First-principles data

* NdRu2Ge2 [I4/mmm], (100) surface, 4.2 Å film: r²SCAN+rVV10 (remark: doubtful: it includes the strain energy of another functional's geometry) surface energy 2.10 J/m²
* YSI, freestanding sheet: DFT (LDA) ionization energy 6.81 eV
* Mg2NiCu [Fm-3m, No. 225], Ir-for-Cu substitution, 1 in 8: DFT (r2SCAN) lattice constant a 6.126 Å, mean distance from the doped site to its 8 nearest neighbours 2.645 Å, change in volume per atom -0.133 %
* CaHgO2(11-20) [P63/mmc, No. 194], 3.6 Å film: SOGGA electron affinity 2.57 eV
* MgZr3(100) [Pmmn, No. 59], 10.3 Å film: MS-B86bl density of states within about 0.2 eV of the Fermi level 1.112 states/eV per atom
* Ta3NbSe8 [P-3m1, No. 164]: PET-MAD-S 1.6 (machine-learned potential) (remark: doubtful: it includes the strain energy of another functional's geometry) energy of mixing from TaSe2 and NbSe2 in the P-3m1 structure 1.579 meV/atom
* Ga3Al5N7As [Cm], neutral Li interstitial, 32-atom cell, from the pure elements: r²SCAN+D4 formation energy 1.78 eV
* Ca3Mg7Ag4 [C2/m], Pb substituting for Mg (site 4 of 4), 1 in 21: MS1 (remark: doubtful: it includes the strain energy of another functional's geometry) substitution energy -0.42 eV
* YB6(110) [Pm-3m, No. 221], 8.6 Å film: r²SCAN+SOC density of states within about 0.2 eV of the Fermi level 0.267 states/eV per atom
* wurtz-stannite AgCd2GaS4, Co-for-Ga substitution, 1 in 4: N12 (remark: doubtful: the moment doesn't fit the electron count, so bands are partly filled on this k-mesh) calculated widest gap near the Fermi level 0.554 eV, calculated gap between filled and empty levels 0.000 eV; vs observed: undoped AgCd2GaS4 (Pmn21): band gap = 2.28 eV (single crystal, 297 K, optical absorption edge)
* CdGaAsS [R3m]: PET-MAD-S 1.6 (machine-learned potential) shear modulus (Hill average) 29.14 GPa, Young's modulus (Hill average) 75.36 GPa, elastic constant C11 101.3 GPa, elastic constant C12 38.14 GPa, elastic constant C13 36.42 GPa, elastic constant C33 123.9 GPa
* Hf2TiCrN4 [I-4m2, No. 119]: HSE03 density of states within about 0.2 eV of the Fermi level 0.289 states/eV per atom, spin polarisation near the Fermi level 16.37 %, largest spin moment on one atom 2.980 μB
* MgRhPdZn [F-43m], (110) surface, 6.4 Å film: DFT (r2SCAN) work function 4.42 eV
* LaRu(11-20) [P63/mmc, No. 194], 7.3 Å film: DFT (PBEsol) surface energy 1.23 J/m²
* Mg4Zn4S7Se [Pm], neutral S vacancy (site 2 of 7), 32-atom cell, from the pure elements: r²SCAN+D3(BJ) (remark: doubtful: it includes the strain energy of another functional's geometry) formation energy 4.55 eV
* PtB [R-3m, No. 166], Cu-for-Pt substitution, 1 in 14: DFT (r2SCAN) substitution energy 1.05 eV
* CsY2F7 [Cmmm, No. 65], O-for-F substitution (site 2 of 3), 1 in 21: hybrid DFT (HSE06) calculated widest gap near the Fermi level 4.070 eV, calculated gap between filled and empty levels 3.705 eV, net spin moment of the cell 1 μB, largest spin moment on one atom 0.901 μB
* TaNb14Sn [P4/mmm, No. 123], neutral Ta-on-Nb antisite defect (site 2 of 5), 32-atom cell: TM density of states within about 0.4 eV of the Fermi level 1.162 states/eV per atom
* Zr2S3Se [C2/m, No. 12], freestanding sheet, 2 layers: r²SCAN+rVV10 electron affinity 5.34 eV
* Nb2IrAl3, (10-10) film, about 9 Å thick (on the ordered crystal's own axes): hybrid DFT (HSE06) density of states within about 0.2 eV of the Fermi level 0.354 states/eV per atom
* Zr2TeSe3 [Cm, No. 8]: hybrid DFT (HSE06) density of states within about 0.4 eV of the Fermi level 0.237 states/eV per atom, energy of mixing from ZrTe2 and ZrSe2 in the C2/m structure 53.32 meV/atom
* HfAg4Zn5(110) [P4/mmm, No. 123], 6.5 Å film: DFT (PBEsol) surface energy 1.25 J/m²
* TiNb3Co4Si4 [Pm]: MACE-MPA-0 (machine-learned potential) formation energy -0.21 eV per atom
* Zr5Al2Sb [Fmmm, No. 69], Pb-for-Sb substitution, 1 in 4: DFT (LDA) (remark: doubtful: it includes the strain energy of another functional's geometry) substitution energy 1.40 eV